Computed values

formula	space group	system	expt.	method	remark	result
SbB3N4	Cm	-	-	PET-OMat-S (machine-learned potential)	-	bulk modulus B 141 GPa
HfPtGe	P-62m	-	-	DFT (r2SCAN)	-	volume 16.9 Å³ per atom
SnTeS$_{4}$	P-1	(100) plane strained biaxially by -0.5%	-	HSE06+D3(BJ)	-	calculated direct band gap 1.482 eV
AgCu$_{2}$O$_{4}$	P2/m	-	-	DFT (PBEsol)	-	volume 12.1 Å³ per atom
CuPtNiGa	P4/nmm	lattice parameters set to PtAuNiGa values	-	DFT (PBEsol)	-	DOS near E$_{F}$ (about ±0.2 eV) 0.482 states/eV per atom
C13H12Cl2N2OZn	P-1	-	-	vdW-DF-cx	doubtful	harmonic mean of the directional hole effective masses 7.492 m_0
Cr$_{3}$CP	Cmcm	FM	-	rev-vdW-DF2	-	DOS near E$_{F}$ (about ±0.4 eV) 1.032 states/eV per atom; spin polarization near E$_{F}$ -0.38 %; largest single-site spin moment (m$_{max}$) 0.305 Bohr magnetons
Sr2CaSe3	Cmcm	-	-	hybrid DFT (HSE06)	-	calculated direct band gap 2.747 eV; harmonic mean of the directional hole effective masses 0.387 m_0
CuV$_{2}$O$_{6}$ (copper(II) metavanadate)	P-1	(001) plane strained biaxially by -2.4%	-	hybrid DFT (HSE06)	-	longest center-to-vertex distance in the V coordination polyhedron 2.013 angstrom; ε$_{zz}$ (z normal to the (001) plane) 1.631 %
CrFe$_{5}$Al$_{2}$	I4/mmm	[001] axis strained uniaxially by +1.2%	-	DFT (LDA)	-	DOS near E$_{F}$ (about ±0.2 eV) 0.989 states/eV per atom; spin polarization near E$_{F}$ 28.10 %; largest single-site spin moment (m$_{max}$) 1.984 Bohr magnetons; E$_{MCA}$ (positive: easy axis, negative: easy plane) -0.007 meV per atom; MCA energy density (+ easy axis, − easy plane) -0.109 MJ/m³; element-resolved orbital moment for the most magnetic element 0.018 Bohr magnetons
ordered Cu2GeTe0.5S0.5Se2	Cm	-	-	hybrid DFT (HSE06)	-	volume 22.1 Å³ per atom
Ti$_{4}$VC$_{2}$N$_{3}$	R3m	-	-	PET-OMat-S (machine-learned potential)	-	lowest optical-branch frequency at the BZ center (negative for an imaginary mode) 124.5 cm-1
K3AlF6	Fm-3m	started as Immm	-	PBEsol+D3(BJ)	-	calculated direct band gap 6.701 eV
β-SnS	Cmcm	-	SnS (alpha-SnS, orthorhombic Pnma): smallest direct gap = 1.3 eV (single crystal, 300 K, spectroscopic ellipsometry)	HSE12s	-	calculated direct band gap 1.189 eV
V$_{5}$In	Cmmm	-	-	DFT (LDA)	-	volume 13.8 Å³ per atom
Sc$_{4}$STe$_{5}$	C2/m	-	-	MACE-MPA-0 (machine-learned potential)	without LO-TO splitting	highest phonon wavenumber at q = 0 (without LO–TO splitting) 258 cm-1